Q: What does r2SCAN give for LuSc2AlN4 (R3m)?
A: The wavenumber of the lowest-lying optical phonon at the Brillouin zone centre (negative if imaginary) is 106.6 cm-1 and the κ_L (⊥ c, 300 K) is 9.527 W/(m·K).

Q: What does r2SCAN give for orthorhombic AuPt (Pmmn, #59)?
A: The average volume per atom is 16.4 A^3/atom.

Q: What does HSE06 give for cubic Sc6Al2NO (Fm-3m, #225)?
A: The formation energy from the elements is -1.35 eV/atom.

Task: estimate the PBEsol result for monoclinic Ta3VC2Si2 (Pm, #6).
Answer: calculated VBM–CBM gap 0.00 eV

Q: What does r2SCAN-L give for β1-Ni3Si (ε_[110] = -1%, uniaxial)?
A: The electronic DOS in a window of about ±0.2 eV centered on the Fermi energy is 0.576 states/eV per atom, the mean magnitude of the group velocity on the Fermi surface is 1.499 10⁵ m/s, the strain-induced change in total energy is 1.076 meV/atom and the σ (uniaxial, tension positive) is -3.114 GPa.

Task: estimate the r2SCAN0 result for rhombohedral BeCd3ZnTe5 (R3m, #160).
Answer: calculated VBM–CBM gap 2.75 eV

Q: What does r2SCAN+D3(BJ) give for Ti2AsS2 (C2/m)?
A: The electronic DOS in a window of about ±0.4 eV centered on the Fermi energy is 0.709 states/eV per atom and the ω_max(Γ) of the simulation cell is 369.8 cm-1.

Task: estimate the r2SCAN result for PbMgSSe (C2/m).
Answer: electron effective mass 0.32 mₑ

Task: estimate the AM05 result for tetragonal MgNi2Al (P4/mmm, #123) (ε_[110] = +2.25%, uniaxial) (remark: without LO-TO splitting).
Answer: maximum zone-center phonon frequency (no LO-TO splitting) 333 cm-1

Task: estimate the r2SCAN result for AuRhTe2 (R-3m).
Answer: electronic DOS in a window of about ±0.2 eV centered on the Fermi energy 0.140 states/eV per atom, shear modulus (VRH average) 20.56 GPa, Hill-averaged Young's modulus 56.65 GPa, elastic stiffness c11 98.08 GPa, elastic stiffness c12 45.10 GPa and elastic stiffness c13 59.02 GPa

Q: What does PBEsol give for geikielite (MgTiO3) (R-3, #148)?
A: The calculated VBM–CBM gap is 3.63 eV.
In experiments on MgTiO3 (R-3), the band gap is 3.7 eV (geikielite).

Q: What does EAM (force field) give for NiCuAl (Imma) (remark: doubtful: it relaxed to a cell whose proportions differ from the given one's by over 8%)?
A: The average volume per atom is 13.7 A^3/atom.

Q: What does CAM-B3LYP give for alpha-Si3N4 (P31c) (+6.75% shear strain between [0001] and [11-20])?
A: The calculated VBM–CBM gap is 9.28 eV.
In the lab, unstrained Si3N4 (P31c) shows an optical gap of 5.6 eV (powder, diffuse reflectance edge).

Task: estimate the BEEF-vdW result for LiSr2AgSb2 (P-6m2).
Answer: wavenumber of the lowest-lying optical phonon at the Brillouin zone centre (negative if imaginary) 35.91 cm-1

Q: What does HSE06+D3 give for rhombohedral WS2 (ε_[1-100] = -2.4%, uniaxial)?
A: The calculated direct gap E_g,dir is 2.592 eV, the strain-induced change in total energy is 8.495 meV/atom and the σ (uniaxial, tension positive) is -6.419 GPa.
Measurements on unstrained WS2 (3R, R3m) find a smallest direct gap of 2.06 eV (77 K, A exciton transition energy, exciton binding not added).

Q: What does HSE06 give for Ti5MoCo4 (P4/mmm)?
A: The formation energy from the elements is -0.09 eV/atom.

Q: What does LDA give for epsilon-Co3N?
A: The electronic DOS in a window of about ±0.2 eV centered on the Fermi energy is 1.136 states/eV per atom, the spin polarisation of the electronic states near the Fermi level is -47.43 % and the largest atomic spin magnetic moment is 0.892 Bohr magnetons.

Q: What does WC give for cubic Ni7Ge (Fm-3m, #225) ((001) in-plane biaxial strain of +3.6%)?
A: The electronic DOS in a window of about ±0.2 eV centered on the Fermi energy is 1.376 states/eV per atom, the spin polarisation of the electronic states near the Fermi level is -59.19 % and the largest atomic spin magnetic moment is 0.553 Bohr magnetons.

Task: estimate the r2SCAN result for tetragonal TiPd2 (I4/mmm, #139) (-3% [001] uniaxial strain, lateral dimensions fixed) (remark: without LO-TO splitting).
Answer: maximum zone-center phonon frequency (no LO-TO splitting) 228 cm-1

Task: estimate the HSE06 result for orthorhombic BiNbO4 (Cmc2_1, #36) (ε_[010] = +2.25%, uniaxial).
Answer: average volume per atom 14.2 A^3/atom
Measurements on unstrained BiNbO4 (P-1) find a volume of 13.55 Å³/atom (diffraction).

Q: What does rVV10 give for tetragonal Zn2InGa (P4/mmm, #123) (remark: doubtful: it relaxed to a cell whose proportions differ from the given one's by over 8%)?
A: The electronic DOS in a window of about ±0.2 eV centered on the Fermi energy is 0.420 states/eV per atom and the mean magnitude of the group velocity on the Fermi surface is 11.34 10⁵ m/s.

Task: estimate the r2SCAN+SOC result for tetragonal MoCuAl (I4mm, #107).
Answer: calculated VBM–CBM gap 0.00 eV

Q: What does HSE06 give for orthorhombic In5Sb3Te3 (Pmm2, #25)?
A: The calculated direct gap E_g,dir is 0.416 eV.

Task: estimate the r2SCAN result for tetragonal Cu4SnSb (P4/mmm, #123) (fixed Ag4SnSb cell).
Answer: electronic DOS in a window of about ±0.2 eV centered on the Fermi energy 0.400 states/eV per atom